DFT (PBEsol) gives MnFe2 (space group P-3m1) (-3% equibiaxial strain in (0001)) a magnetic moment of 1.62 Bohr magnetons per atom.

DFT (PBE) predicts that Ba2LaFe3O9 (space group P-3m1) (under 10 GPa) has a N(E) within ~0.4 eV of EF of 0.288 states/eV per atom, a spin polarisation in the vicinity of the Fermi level of -45.64 % and a largest local magnetic moment (spin contribution) of 2.755 μB.

rev-vdW-DF2 gives Li7Sn2 (space group Cmmm) an atomic volume of 18.2 A^3/atom. Experiment gives Li7Sn2 (Cmmm) a volume of 17.84 Å³/atom (diffraction).

rev-vdW-DF2 gives BN (space group Fmm2) (+3% biaxial strain in the (010) plane) a lowest optical phonon frequency at Γ (imaginary shown as negative) of 750.7 1/cm.

DFT (PBEsol) predicts that Mg2GeSiO6 (space group R3) (+1% equibiaxial strain in (0001)) has an atomic volume of 9.5 A^3/atom.

DFT (PBE) gives ordered InAs0.25P0.75 (space group Pm) an energy relative to the Cm ordering with 42% unlike pairs of -0.844 meV per atom.

DFT (PBEsol) predicts that MoTi7N8 (space group P2/m) has an E_form of -1.77 eV/atom.

SevenNet-0 (machine-learned potential) predicts that ScAl2N3 (space group Cm) has an atomic volume of 11.9 A^3/atom.

MACE-MPA-0 (machine-learned potential) predicts that Pb2TeS (space group R-3m) (+2% uniaxial strain along [11-20]) has an atomic volume of 31.5 A^3/atom.

LDA (VWN) gives a sheet of MnBiSbTe4 a largest local magnetic moment (spin contribution) of 4.207 μB.

DFT (PBEsol) gives KNaGeF6 (space group F-43m) a conduction-band effective mass of 0.66 mₑ.

DFT (LDA) gives CuPb4P3 (space group P-6m2) (at 1 GPa) a computed band-gap energy of 0.00 eV.

DFT (PBE) gives IrAgCu2 (space group P2/m) (using the NiAgCu2 cell parameters) a N(E) within ~0.2 eV of EF of 0.647 states/eV per atom and a mean Fermi velocity ⟨vF⟩ of 4.542 10⁵ m/s.

DFT (PBE) gives CsCl-type ScRu (-3% [110] uniaxial strain) (remark: without LO-TO splitting) a highest Γ-point phonon frequency of 220 1/cm.

optB88-vdW predicts that MoVS4 (space group P-6m2) (using the MoVSe4 cell parameters) has a spin polarisation in the vicinity of the Fermi level of -48.73 % and a largest local magnetic moment (spin contribution) of 0.952 μB.

hybrid DFT (HSE06) predicts that Ba4HfO6 (space group R-3c) (+1.5% [0001] uniaxial strain) has a computed lowest direct band-gap energy E_dir of 4.593 eV.